Simulation summary

crystal  symmetry  functional  enthalpy of formation [eV/atom]  observed
half-Heusler CoTiSb  -  HSE06+D3  -0.64  -
B2 RuGa  Pm-3m  vdW-DF2  -0.07  formation enthalpy -70.8 kJ/mol (give or take 0.024, by direct synthesis calorimetry)
YbP  Fm-3m  OFR2  -1.36  -
Tl4PbTe3  I4/mcm  optB86b-vdW  -0.32  -
alpha-CsCl  Pm-3m  GGA-PBEsol  -2.01  formation enthalpy -443 kJ/mol (298 K)
Ag2Mo2O7  P-1  r2SCAN meta-GGA  -1.60  -
SrHI3O9  P21/c  r²SCAN0  -0.83  -
BaLiB9O15  R-3c  DFT-LDA  -2.82  -
Ag8SnSe6  Pmn21  rVV10  -0.11  formation enthalpy -320.4 kJ/mol (EMF with Ag4RbI5 solid electrolyte)
neodymium orthoferrite (FeNdO3)  -  r²SCAN+D3  -2.78  formation enthalpy -1360 kJ/mol (compiled experimental thermochemistry)
Rb2TeI6  Fm-3m  r2SCAN meta-GGA  -0.89  -
malayaite (SnCaSiO5)  -  GGA-PBEsol  -2.58  -